We ran PET-MAD-S 1.6 (machine-learned potential) on tetragonal perovskite KNbO3 (-1.5% uniaxial strain along [001]) and found that its mean atomic volume is 13.0 A^3/atom. Measurements on unstrained KNbO3 (P4mm) find a volume of 12.98 Å³/atom (diffraction).
We ran r²SCAN on Fe2CrCSn (P4/mmm, tetragonal) (+1.5% uniaxial strain along [001]) and found that its mean atomic volume is 12.5 A^3/atom.